First-principles data

We ran PBEsol on Au2V3S6Te (P-62m) (remark: doubtful: the average over energy may be far from the value at the Fermi level itself, and can even change the other way) and found that its electronic density of states near the Fermi level (within about 0.4 eV) is 0.395 states/eV per atom.
When wurtzite InAs (P63mc) (-1% biaxial strain in the (11-20) plane) is calculated with LDA, the cell volume per atom is 27.3 Å³/atom. In experiments on unstrained InAs (F-43m), the volume is 27.79 Å³/atom (diffraction).
We ran PBE on MnNi3C3 (Pnma) and found that its net magnetization is 0.00 μB per atom.
When YScInN3 (yttrium scandium indium nitride) (P3m1) is calculated with PBE0, the theoretical minimum direct band gap is 3.920 eV.
When CdZn4Te5 (cadmium zinc telluride) (I-4m2) is calculated with LDA, the cell volume per atom is 28.2 Å³/atom.
We ran PBE on Ca2TiSnO6 (calcium titanium tin oxide) (P4/mmm) (remark: without LO-TO splitting) and found that its maximum zone-center phonon frequency (no LO-TO splitting) is 789 1/cm.
We ran MACE-MPA-0 (machine-learned potential) on MgO2 (I41/amd) and found that its total-energy difference E − E_Pa-3 is 626.1 meV per atom.
When KYIn2Sb2 (potassium yttrium indium antimonide) (Pmm2) (at 3 GPa) is calculated with LDA, the electronic density of states near the Fermi level (within about 0.2 eV) is 0.303 states/eV per atom.
When WMoSe4 (tungsten molybdenum selenide) (P-6m2) (+1.6% biaxial strain in the (0001) plane) is calculated with rev-vdW-DF2, the lowest zone-center optical phonon frequency (negative if imaginary) is 23.98 1/cm.
When Ir2Ni2SiGe3 (Pm) (at 12 GPa) is calculated with AM05, the cell volume per atom is 13.1 Å³/atom.
We ran PBEsol on Al6PAs5 (P3m1) and found that its heat of formation is -0.46 eV/atom.
When the Ba-Pt compound BaPt5 (P6/mmm) (+0.75% biaxial strain in the (0001) plane) is calculated with r²SCAN, the electronic density of states near the Fermi level (within about 0.2 eV) is 0.577 states/eV per atom, the E_strained − E_unstrained is 1.342 meV per atom and the average of the two in-plane principal stresses (tension taken as positive) is 1.573 GPa.
When CaPbTi2O6 (P4mm) is calculated with PBEsol, the mh* (harmonic average over directions) is 0.798 m_0.
We ran PBE on Ru2N (ruthenium nitride) (R-3m) and found that its cell volume per atom is 11.2 Å³/atom.
We ran GFN1-xTB (tight binding) on Ga4Al2P3As3 (Cm) and found that its compression modulus is 61 GPa.
We ran PBEsol on In8P3As2Sb3 (Pm) (+3% biaxial strain in the (100) plane, other dimensions held) and found that its average of the two in-plane principal stresses (tension taken as positive) is 3.256 GPa.